{"compound": "BaCdPF", "space_group": "P4/nmm, #129", "method": "HSE06", "computed minimum direct band gap [eV]": 1.86, "ρ [g/cm^3]": 5.52, "E_compound − E_competing phases [meV atom⁻¹]": 7}
{"compound": "Nb2TeSe2", "space_group": "P2_1/m, #11", "method": "the RPA on the bulk modulus (on r2SCAN's orbitals)", "bulk modulus K calculated within the RPA [GPa]": 79}
{"compound": "Ga4SnSb2Te", "space_group": "I-42m, #121", "method": "r2SCAN+rVV10", "shear modulus G [GPa]": 30, "E-modulus [GPa]": 76}
{"compound": "Ti3Tc2Al", "space_group": "Fd-3m, #227", "method": "r²SCAN", "ρ [g/cm^3]": 6.36, "E_compound − E_competing phases [meV atom⁻¹]": 264, "cohesive energy [eV per atom]": 5.35, "DOS at EF [per eV per atom]": 1.18}
{"compound": "Cu2GaAlS4", "space_group": "I-4, #82", "method": "r2SCAN, harmonic", "min ω_opt(Γ) (r2SCAN, < 0 if imaginary) [cm⁻¹]": 83, "r2SCAN wavenumber of the highest optical mode at Γ excluding the non-analytical term [cm⁻¹]": 437, "r2SCAN minimum phonon frequency ω_min over cell-doubling modes (< 0 if imaginary) [cm⁻¹]": 68, "most negative vibrational frequency with the r2SCAN meta-GGA (0 if all frequencies are real) [cm⁻¹]": 0, "upper limit of the r2SCAN phonon spectrum [cm⁻¹]": 469, "mean phonon wavenumber at the r²SCAN level [cm⁻¹]": 235}
{"compound": "KAg9Al2(312) slab", "space_group": "I4_1/amd, #141", "method": "r²SCAN", "surface energy per unit area [J/m2]": 0.83}
{"compound": "FeCo6", "space_group": "C2/m, #12", "method": "PBEsol+DMFT at 600 K with a fixed double counting", "magnetic-ion PDOS normalized to the total DOS at the poorer DMFT gap edge (0 when the gap is absent or determined by a wide band) [%]": 0.00, "average long-lived magnetic moment of the Fe atoms from DMFT [μB]": 2.30}
{"compound": "Li2SbS3", "space_group": "P-1", "method": "r²SCAN", "E_form [eV per atom]": -0.87}
{"compound": "CsAlO2", "space_group": "Fd-3m, #227", "method": "derived from AFQMC on cohesion (with the RPA's size correction)", "correlation component E_coh^corr of the cohesive energy [eV per atom]": 1.76}
{"compound": "β-Mg2P2O7", "space_group": "C2/m, #12", "method": "r²SCAN", "bulk elastic modulus [GPa]": 130}
{"compound": "Nd2PdAu2(100) slab", "space_group": "C2/m, #12", "method": "r²SCAN", "surface energy per unit area [J/m2]": 1.07}
{"compound": "SrBiO3", "space_group": "P21/c", "method": "G0W0 from r2SCAN", "minimum direct band gap Eg (G0W0 on r2SCAN) [eV]": 2.12, "smallest vertical gap minus band gap by single-shot GW on r2SCAN orbitals [eV]": 0.82}
{"compound": "MoSi2-type FeAl2", "space_group": "I4/mmm, #139", "method": "r²SCAN", "bulk elastic modulus [GPa]": 126}
{"compound": "CuMnTeO6", "space_group": "Pc, #7", "method": "r2SCAN+U", "shear modulus G [GPa]": 86, "E-modulus [GPa]": 224}
{"compound": "Ho3Ni2Si3", "space_group": "Cmcm", "method": "r²SCAN", "bulk elastic modulus [GPa]": 112}
{"compound": "spinel CdAl2O4", "space_group": "Fd-3m, #227", "method": "r²SCAN", "bulk elastic modulus [GPa]": 196}
{"compound": "HgCd2Se2S", "space_group": "Cmc2_1, #36", "method": "HSE06", "computed minimum direct band gap [eV]": 1.20}
{"compound": "CdGeO3 ilmenite", "space_group": "R-3", "method": "r²SCAN", "volume [Å³/atom]": 11.3, "experimental value": "CdGeO3 (C2/c): volume = 12.98 Å³/atom (diffraction)"}
{"compound": "NiIr2Se4", "space_group": "C2/m, #12", "method": "r²SCAN", "shear modulus G [GPa]": 41, "E-modulus [GPa]": 106}
{"compound": "RbCaPO4", "space_group": "P2_1/m, #11", "method": "r²SCAN", "ρ [g/cm^3]": 3.28, "E_compound − E_competing phases [meV atom⁻¹]": -8, "cohesive energy [eV per atom]": 5.36}
{"compound": "Li3P11", "space_group": "Cm", "method": "rev-vdW-DF2", "ρ [g/cm^3]": 2.11, "E_compound − E_competing phases [meV atom⁻¹]": -3}
{"compound": "OsGe2", "space_group": "C2/m, #12", "method": "r²SCAN", "ρ [g/cm^3]": 11.83, "E_compound − E_competing phases [meV atom⁻¹]": -11, "cohesive energy [eV per atom]": 5.35, "DOS at EF [per eV per atom]": 0.09, "experimental value": "density = 11.9 g/cm³ (monoclinic, X-ray density)"}
{"compound": "CaTi2SnO6", "space_group": "Amm2, #38", "method": "HSE06", "computed minimum direct band gap [eV]": 2.87}
{"compound": "hexagonal FeGe(10-10) slab", "method": "r²SCAN", "surface energy per unit area [J/m2]": 1.28}